Volume: theory against experiment

### 15R-ZnS
| source | value | notes |
|---|---|---|
| PBE | 20.19 Å³/atom | calculated |
| PBEsol | 19.22 Å³/atom | calculated |
| LDA | 18.71 Å³/atom | calculated |
| r2SCAN | 19.57 Å³/atom | calculated |
| HSE06 | 19.98 Å³/atom | calculated |
| experiment | 19.85 Å³/atom | 15-layer polytype, diffraction |

### antiperovskite Mn3ZnN (Pm-3m)
| source | value | notes |
|---|---|---|
| PBEsol | 10.35 Å³/atom | calculated |
| MS2 | 11.97 Å³/atom | calculated |
| r2SCAN | 12.26 Å³/atom | calculated |
| HSE06 | 13.15 Å³/atom | calculated |
| LDA | 10.12 Å³/atom | calculated |
| experiment | 11.88 Å³/atom | diffraction |

### zero-dimensional perovskite Cs4PbBr6
| source | value | notes |
|---|---|---|
| r2SCAN | 43.77 Å³/atom | calculated |
| PBE | 45.59 Å³/atom | calculated |
| LDA | 38.51 Å³/atom | calculated |
| PBEsol | 41.58 Å³/atom | calculated |
| HSE06 | 44.79 Å³/atom | calculated |
| experiment | 42.84 Å³/atom | diffraction |

### MgCl2·4H2O (Pbcn)
| source | value | notes |
|---|---|---|
| r2SCAN+rVV10 | 10.49 Å³/atom | calculated |
| experiment | 11.25 Å³/atom | 200 K, diffraction |

### Ba3SrSi8O8N8 (P1)
| source | value | notes |
|---|---|---|
| r2SCAN | 13.52 Å³/atom | calculated |
| HSE06 | 13.59 Å³/atom | calculated |
| experiment | 13.40 Å³/atom | 300 K, diffraction |

### Heusler DyPd2In
| source | value | notes |
|---|---|---|
| MACE-MPA-0 (machine-learned potential) | 19.68 Å³/atom | calculated |
| SevenNet-0 (machine-learned potential) | 19.68 Å³/atom | calculated |
| PBEsol | 18.74 Å³/atom | calculated |
| PBE | 19.63 Å³/atom | calculated |
| r2SCAN | 19.14 Å³/atom | calculated |
| experiment | 18.97 Å³/atom | diffraction |

### TlCu(SO4)(OH) (P21/m)
| source | value | notes |
|---|---|---|
| r2SCAN+U+rVV10 | 12.51 Å³/atom | calculated |
| r2SCAN+rVV10 | 12.52 Å³/atom | calculated |
| experiment | 12.96 Å³/atom | diffraction |

### C6H14Cl2FeNO5 (P-1)
| source | value | notes |
|---|---|---|
| r2SCAN+rVV10 | 10.18 Å³/atom | calculated |
| experiment | 10.78 Å³/atom | 100 K, diffraction |

### Li2Y5In9 (P4/nmm)
| source | value | notes |
|---|---|---|
| r2SCAN | 24.53 Å³/atom | calculated |
| experiment | 24.20 Å³/atom | 293 K, diffraction |

### NaAuSn (Pnma)
| source | value | notes |
|---|---|---|
| r2SCAN | 23.33 Å³/atom | calculated |
| PBE | 24.25 Å³/atom | calculated |
| experiment | 22.83 Å³/atom | diffraction |

### rock-salt CeP
| source | value | notes |
|---|---|---|
| PBE+D3 | 23.78 Å³/atom | calculated |
| PBEsol | 23.29 Å³/atom | calculated |
| PBE | 24.46 Å³/atom | calculated |
| r2SCAN | 26.01 Å³/atom | calculated |
| SevenNet-l3i5 (machine-learned potential) | 24.36 Å³/atom | calculated |
| experiment | 25.63 Å³/atom | diffraction |

### Na3Y(CO3)3 (Ama2)
| source | value | notes |
|---|---|---|
| r2SCAN+rVV10 | 11.61 Å³/atom | calculated |
| HSE06 | 11.91 Å³/atom | calculated |
| r2SCAN | 11.77 Å³/atom | calculated |
| experiment | 11.75 Å³/atom | 293 K, diffraction |

### Ba5Nd8Mn4O21 (I4/m)
| source | value | notes |
|---|---|---|
| r2SCAN+U | 15.83 Å³/atom | calculated |
| experiment | 15.57 Å³/atom | diffraction |

### C7H7BrO (P21)
| source | value | notes |
|---|---|---|
| r2SCAN+rVV10 | 10.47 Å³/atom | calculated |
| experiment | 11.15 Å³/atom | 295 K, diffraction |

### VCl3 (R-3)
| source | value | notes |
|---|---|---|
| HSE06 | 27.56 Å³/atom | calculated |
| r2SCAN | 24.49 Å³/atom | calculated |
| LDA | 20 Å³/atom | calculated |
| PBE0 | 27.55 Å³/atom | calculated |
| r2SCAN+D4 | 23.47 Å³/atom | calculated |
| experiment | 22.62 Å³/atom | diffraction |

### CsTiO(AsO4) (Pna21)
| source | value | notes |
|---|---|---|
| r2SCAN | 15.53 Å³/atom | calculated |
| HSE06 | 15.54 Å³/atom | calculated |
| experiment | 15.45 Å³/atom | diffraction |
| experiment | 15.47 Å³/atom | 297 K, diffraction |
| experiment | 15.42 Å³/atom | 183 K, diffraction |